DFT results

| formula | symmetry | system | method | result | measured |
|---|---|---|---|---|---|
| Ti2MoNi | Fm-3m | - | DFT (r2SCAN) | volume per atom 14.4 Å³/atom | - |
| Ga₂AlAs₃ | Cmc2₁ | Cmc21 configuration, 33% heteroatomic pairs | MACE-MPA-0 (machine-learned potential) | polycrystalline shear modulus in the Voigt-Reuss-Hill approximation 32.76 GPa; aggregate Young's modulus Y (VRH) 85.31 GPa; Poisson's ratio from the Hill-averaged bulk and shear moduli 0.302; empirically estimated Vickers hardness 4.946 GPa; speed of sound (longitudinal, polycrystalline) 5.022 km/s; polycrystalline transverse sound velocity 2.674 km/s | - |
| CuInTe2 | I-42d | -0.75% uniaxial strain along [001] | DFT (r2SCAN) | theoretical band gap 0.44 eV | unstrained CuInTe2 (I-42d): band gap = 1.06 eV |
| PtCo₂Pd | P3m1 | - | DFT (PBEsol) | aggregate Young's modulus Y (VRH) 253.5 GPa; C11 408.3 GPa; C12 170.2 GPa; C13 147.0 GPa; C33 387.1 GPa; C44 67.29 GPa | - |
| BeMnO₂ | I4̄2d | constrained to the BeMgO₂ lattice | DFT (PBEsol) | average nearest-neighbour interatomic distance 1.734 Å; ⟨dNN⟩ (Mn site, 4-fold coordination) 2.016 Å | - |
| Ba₂RhPdSn₄ | Amm2 | - | PET-OMat-S (machine-learned potential) | volume per atom 27.9 Å³/atom | - |
| TiNi₂Ga | P4/mmm | under biaxial strain of +0.8% in the (001) plane | optB86b-vdW | average DOS within approximately ±0.2 eV of the Fermi level 0.830 states/eV per atom; average electron speed at the Fermi level 2.499 10⁵ m/s | - |
| NbV₂Se₄Te₂ | P3m1 | constrained to the NbMo₂Se₄Te₂ lattice | HSE06+D3(BJ) | magnetic moment per atom 0.34 Bohr magnetons per atom | - |